| crystal | space group | system | theory | remark | result | experiment |
|---|---|---|---|---|---|---|
| Rb2KAsF6 | Fm-3m | - | MS2 | doubtful | mean electron effective mass 1.29 electron masses | - |
| Cd2Sn2Se3Te | No. 123 | fixed Sn2Ge2Se3Te cell | PBEsol | - | calculated band gap 0.00 eV | - |
| Tl2As2TiS6 | No. 147 | - | optB88-vdW | - | volume 25.3 Å³ per atom | - |
| MgO | No. 223 | - | rigid-ion Morse (force field) | - | volume 15.0 Å³ per atom | MgO (Fm-3m): volume 9.34 Å³/atom (diffraction) |